Ti3O4F4 (Cmmm) by DFT (r2SCAN) -> average volume per atom 13 Å³ per atom
TaTiLaO6 (P212121) by DFT (r2SCAN) -> average volume per atom 13 Å³ per atom
Al2O3 (Cmc21) by DFT (r2SCAN) -> average volume per atom 9 Å³ per atom; vs measured: Al2O3 (R-3c): volume 8.47 Å³/atom (300 K, diffraction)
CsNaAc2O4 (P-6m2) by DFT (r2SCAN) -> average volume per atom 21 Å³ per atom
MoBa3N3 (P63/m) by r²SCAN+rVV10 -> average volume per atom 24 Å³ per atom
RbCaIrH6 (F-43m) by DFT-PBEsol -> average volume per atom 13 Å³ per atom
RuY2I2 (P-3m1) by r²SCAN+rVV10 -> average volume per atom 31 Å³ per atom
Li2AlF5 (C2/m) by DFT (r2SCAN) -> average volume per atom 10 Å³ per atom
bismuth(I) chloride (C2/m) by r²SCAN+D4 -> average volume per atom 32 Å³ per atom
Sc3Y2S2 (I4/mmm) by DFT (r2SCAN) -> average volume per atom 24 Å³ per atom
tungsten disulphide (R-3m) by r²SCAN+D4 -> average volume per atom 19 Å³ per atom; vs measured: WS2 (R3m): volume 17.74 Å³/atom (diffraction)
TaCeBaKO6 (F-43m) by r²SCAN+rVV10 -> average volume per atom 15 Å³ per atom